intermetallic MgScAu4Zn2 (space group R3m), 50% unlike-species pairs, R3m ordering by DFT (r2SCAN) -> density 12.02 g/cm³, mean distance to the nearest neighbour 2.737 Å
GeSc2Se2Te2 (space group R-3m) by DFT (r2SCAN) -> density 4.548 g/cm³, mean distance to the nearest neighbour 2.674 Å, lattice constant a 3.861 Å, lattice constant c 48.84 Å, mean distance from the Sc site to its 6 nearest neighbours 3.220 Å
RhBaPO6 (space group P-31c) by DFT (r2SCAN) -> density 5.033 g/cm³, mean distance to the nearest neighbour 1.841 Å, lattice constant a 4.934 Å, lattice constant c 11.49 Å, mean distance from the P site to its 6 nearest neighbours 1.705 Å
molybdenum chromium aluminum carbide Mo3CrAl2C2 (space group P3m1) by DFT (r2SCAN) -> density 6.841 g/cm³, mean distance to the nearest neighbour 2.231 Å, lattice constant a 2.969 Å, lattice constant c 13.28 Å, mean distance from the Mo site to its 3 nearest neighbours 2.112 Å
gold selenide Au2Se (space group P-3m1) by DFT (r2SCAN) -> density 13.01 g/cm³, mean distance to the nearest neighbour 2.713 Å, lattice constant a 3.801 Å, lattice constant c 4.824 Å, mean distance from the Au site to its 6 nearest neighbours 2.724 Å
intermetallic CoRuFe16 (space group C2/m) by DFT (PBEsol) -> density 9.634 g/cm³, mean distance to the nearest neighbour 2.388 Å, lattice constant a 8.047 Å, lattice constant b 7.282 Å, lattice constant c 6.849 Å, β of the conventional cell 115.2 °
Mo2NbS3Se3 (space group Cm) by r²SCAN+D3(BJ) -> density 5.828 g/cm³, mean distance to the nearest neighbour 2.455 Å, lattice constant a 12.55 Å, lattice constant b 3.304 Å, lattice constant c 9.875 Å, β of the conventional cell 120.7 °
C6H4BrPO2 (space group P1), P = 2 GPa by HSE06+D3 -> density 2.169 g/cm³, mean distance to the nearest neighbour 1.233 Å, mean distance from the P site to its 3 nearest neighbours 1.879 Å
Pt4WS7Se3 (space group P3m1) by r²SCAN+rVV10 -> density 8.013 g/cm³, mean distance to the nearest neighbour 2.424 Å, lattice constant a 3.544 Å, lattice constant c 27.16 Å, mean distance from the W site to its 6 nearest neighbours 2.521 Å
Be3HgS3Se (space group Pmm2) by DFT (r2SCAN) -> density 4.742 g/cm³, mean distance to the nearest neighbour 2.199 Å, lattice constant a 3.619 Å, lattice constant b 3.620 Å, lattice constant c 10.77 Å, mean distance from the Hg site to its 4 nearest neighbours 2.540 Å
strontium aluminum gallium oxide Sr6AlGaO2 (space group P4/mmm), 67% unlike-species pairs, P4/mmm ordering by DFT (PBEsol) -> density 4.123 g/cm³, mean distance to the nearest neighbour 2.753 Å
intermetallic Au2Ag2Sn3 (space group Amm2) by DFT (PBEsol) -> density 10.74 g/cm³, mean distance to the nearest neighbour 2.821 Å, lattice constant a 4.127 Å, lattice constant b 4.185 Å, lattice constant c 17.30 Å, mean distance from the Au site to its 10 nearest neighbours 2.917 Å
mercury lead zinc telluride HgPbZn2Te4 (space group C2/m) by DFT (r2SCAN) -> density 7.985 g/cm³, mean distance to the nearest neighbour 2.924 Å, lattice constant a 14.35 Å, lattice constant b 4.229 Å, lattice constant c 7.292 Å, β of the conventional cell 99.71 °
LaSF (lanthanum fluorosulfide) (space group P4/nmm) by DFT (PBEsol) -> density 5.711 g/cm³, mean distance to the nearest neighbour 2.668 Å, lattice constant a 4.001 Å, lattice constant c 6.899 Å, mean distance from the La site to its 4 nearest neighbours 2.555 Å; vs expt.: density 5.581 g/cm³ (tetragonal PbFCl type, X-ray density), a = 4.044, c = 7.004 Å (single crystal, single-crystal X-ray diffraction)
VSeS (space group R-3m) by r²SCAN+D3(BJ) (remark: doubtful: a missing or small moment may come from starting with too little spin, or none) -> density 4.825 g/cm³, mean distance to the nearest neighbour 2.403 Å, lattice constant a 3.246 Å, lattice constant c 36.65 Å, mean distance from the V site to its 6 nearest neighbours 2.403 Å
Cd3SbCl3 (space group Pm-3m) by DFT (r2SCAN) -> density 5.124 g/cm³, mean distance to the nearest neighbour 2.840 Å, lattice constant a 5.680 Å, mean distance from the Cl site to its 4 nearest neighbours 2.840 Å